According to DFT-r2SCAN, CaMgV2O4 (calcium magnesium vanadium oxide) (R-3m) has a volume of 11 Å³/atom.
At the DFT-r2SCAN level, the Fe-Ni-Ga compound Fe6NiGa (Fm-3m) shows a volume of 12 Å³/atom.
According to r2SCAN+U+rVV10, CoPtI6 (cobalt platinum iodide) (C2) has a volume of 34 Å³/atom.
According to DFT-r2SCAN, the Pt-Tl-Bi compound Pt3Tl4Bi2 (I4/mcm) has a volume of 25 Å³/atom.
At the r2SCAN+rVV10 level, the Re-Tc-Ni compound Re2TcNi2 (Cmcm) shows a volume of 13 Å³/atom.
At the DFT-r2SCAN level, PbGd2TiO6 (lead gadolinium titanium oxide) (Cmc2_1) shows a volume of 15 Å³/atom.
At the DFT-r2SCAN level, Pb2Cu2F15 (lead copper fluoride) (P321) shows a volume of 13 Å³/atom.
According to HSEsol, CsBeAuS2 (cesium beryllium gold sulfide) (Fmmm) has a volume of 25 Å³/atom.
According to r2SCAN+rVV10, Zn3In2S6 (zinc indium sulfide) (P3m1) has a volume of 21 Å³/atom. Experimentally, it has a volume of 22.29 Å³/atom (diffraction).
According to DFT-r2SCAN, KCuZrSe3 (potassium copper zirconium selenide) (Cmcm) has a volume of 24 Å³/atom.
According to r2SCAN+rVV10, CsLiTiS3 (cesium lithium titanium sulfide) (Cmcm) has a volume of 24 Å³/atom.
According to r2SCAN+rVV10, CuCo2S4 (Fd-3m) has a volume of 15 Å³/atom. In the lab, it shows a volume of 15.14 Å³/atom (diffraction).
At the DFT-r2SCAN level, Sc9Ir4Ge (scandium iridium germanide) (P6_3/mmc) shows a volume of 20 Å³/atom.
At the LAK level, Cs2K2BeP2 (cesium potassium beryllium phosphide) (R-3m) shows a volume of 37 Å³/atom.
At the r2SCAN+rVV10 level, Y2CBr2 (P-3m1) shows a volume of 24 Å³/atom.
At the DFT-r2SCAN level, YPb2SbO6 (Fm-3m) shows a volume of 14 Å³/atom. In the lab, YPb2SbO6 (C2/c) shows a volume of 14.33 Å³/atom (300 K, diffraction).